Computed values

* SnGe2SiO8 (Pmmm), -1.5% biaxial strain in the (001) plane: MACE-MPA-0 (machine-learned potential) volume 10 Å³ per atom
* A15 niobium-germanium (Pm-3n, No. 223): r2SCAN volume 17 Å³ per atom; vs experiment: volume = 17.25 Å³/atom (diffraction)
* ZrWS₃Se (P3m1, No. 156), +2.4% equibiaxial strain in (0001): r²SCAN+D3(BJ) volume 22 Å³ per atom
* TaNb₂TiC₄ (P2/m, No. 10), +1.2% uniaxial strain parallel to [010]: PBEsol volume 11 Å³ per atom
* Al₅BN₆ (P3m1, No. 156): SevenNet-0 (machine-learned potential) volume 10 Å³ per atom
* LiMg2 (P63/mmc): PBEsol volume 21 Å³ per atom
* ZrSiGeC (R3m, No. 160): PW91 volume 19 Å³ per atom
* Ti₂HfN₃ (P-3m1, No. 164), -1.6% equibiaxial strain in (11-20): MACE-MPA-0 (machine-learned potential) volume 10 Å³ per atom
* PbInSi (P6₃/mmc, No. 194), P = 0.5 GPa: r2SCAN volume 24 Å³ per atom
* TiSnSr₂O₆ (P4/mmm, No. 123): LDA volume 12 Å³ per atom
* RhLaGe₃ (I4mm, No. 107), -1% equibiaxial strain in (001): r2SCAN volume 20 Å³ per atom
* Al₄CuNi₃ (R-3m, No. 166), +1% equibiaxial strain in (0001): PBEsol volume 12 Å³ per atom
* Ti6GaPb (P-6m2), at 2 GPa: PBE volume 17 Å³ per atom
* ZnAuMn₆N₂ (P4/mmm, No. 123): LDA volume 11 Å³ per atom
* indium antimonide-I: optB88-vdW volume 36 Å³ per atom; vs experiment: volume = 33.85 Å³/atom (diffraction)
* ordered InTe₀.₅S₀.₅ (R-3m, No. 166): PET-OMat-S (machine-learned potential) volume 27 Å³ per atom